compound, space group, functional, atomic volume [A^3/atom], lab value
monoclinic Cs2K3NpS6, No. 12, r²SCAN+rVV10, 31.7, -
rhombohedral Sc8AsTe4Se3, No. 166, DFT-r2SCAN, 22.9, -
orthorhombic Pd6SiBi2, No. 71, DFT-r2SCAN, 18.8, -
cubic Cu6VWSe8, No. 216, DFT-r2SCAN, 22.2, -
Mg4Rh5Ge, P4/mmm, DFT-r2SCAN, 14.5, -
trigonal MnPaReO6, No. 163, r²SCAN+U, 12.8, -
tetragonal RaCuSF, No. 129, DFT-r2SCAN, 20.2, -
tetragonal Ca8Bi5Sb, No. 82, r²SCAN+rVV10, 31.3, -
C9H6BrNO, P21/c, r²SCAN+rVV10, 10.8, -
hexagonal ErPt2Sn, No. 194, DFT-r2SCAN, 19.8, volume 19.58 Å³/atom (diffraction)
Na2CuSe2, Cmc21, DFT-r2SCAN, 22.2, -
orthorhombic Sr2CeMgS5, No. 36, DFT-r2SCAN, 24.6, -
monoclinic NaLiMnO3, No. 12, r²SCAN+U, 9.3, -
monoclinic C15H14ClN5O4, No. 15, r²SCAN+rVV10, 9.4, -
trigonal FrV(SO4)2, No. 147, r²SCAN+U, 15.8, -
cubic CoRuGaGe, No. 216, DFT-r2SCAN, 12.8, -
tetragonal Fe4Pt, No. 87, DFT-r2SCAN, 12.6, -
tetragonal PdSbO4, No. 109, DFT-r2SCAN, 11.6, -
CaIr2ZnSi, P4/nmm, DFT-r2SCAN, 17.1, -
Ca2Ag3Ga2, C2/m, DFT-r2SCAN, 21.4, -
CuN2F2, C2/m, r²SCAN+rVV10, 13.7, -
orthorhombic RbLiThSe3, No. 63, r²SCAN+rVV10, 29.4, -
tetragonal Sr2Ga3Al5, No. 115, DFT-r2SCAN, 21.5, -
rhombohedral HgPtO2, No. 166, DFT-r2SCAN, 16.4, -